Ti2ZrS3Se3 in P3m1, on the lattice of Hf2ZrS3Se3 / PBE+D3(BJ) / mean distance to the nearest neighbour: 2.558 Å / mean distance from the Ti site to its 6 nearest neighbours: 2.538 Å
InAu3O2 in Pmma, +2.25% uniaxial strain along [001] / r²SCAN / lattice constant a: 7.524 Å / lattice constant b: 6.097 Å / lattice constant c: 5.071 Å / density: 10.53 g/cm³ / mean distance to the nearest neighbour: 2.095 Å / shortest distance from In to its first shell of neighbours: 2.388 Å
Zr6AgGa2 in P-62m, on the lattice of Zr6CoGa2 / GGA-PBEsol / density of states within about 0.2 eV of the Fermi level: 0.985 states/eV per atom
tetragonal BiSe3 in P4/mmm, #123 / PBE+D3(BJ) / volume: 25.3 Å³/atom
Ti3AlC in Pm-3m / PET-MAD-S 1.6 (machine-learned potential) / volume: 14.5 Å³/atom
rhombohedral AgAl in R-3m, #166, R-3m before relaxation / r²SCAN / density: 6.782 g/cm³ / mean distance to the nearest neighbour: 2.743 Å / lattice constant a: 2.920 Å / lattice constant c: 26.83 Å / shortest distance from Ag to another atom: 2.743 Å; vs lab value: a = 2.975, c = 26.884 Å (diffraction)
cubic Ge3As4 in I-43d, #220, (001) biaxial strain, ε_∥ = +1.6%, ε_⊥ = 0 / GGA-PBEsol (remark: without LO-TO splitting) / top optical phonon: 259 cm-1
CdZn3S2Te2 in Cmm2, +2% biaxial strain in the (010) plane, other dimensions held / PBE+D3 / energy relative to the unstrained cell: 7.409 meV/atom / mean in-plane stress, positive in tension: 2.216 GPa
orthorhombic Ag2Na2Cl3Br in Pmm2, #25, (001) biaxial strain, ε_∥ = +2.4%, ε_⊥ = 0 / PBEsol+D3(BJ) / calculated band gap: 2.01 eV
orthorhombic MnFe2 in Fmmm, #69 / GGA-PBE / volume: 11.2 Å³/atom
L10 NiCu in P4/mmm, #123 / optB88-vdW (remark: doubtful) / density of states within about 0.2 eV of the Fermi level: 1.181 states/eV per atom
orthorhombic BaSrZr2O6 in Imm2, #44 / MACE-MPA-0 (machine-learned potential) / volume: 14.9 Å³/atom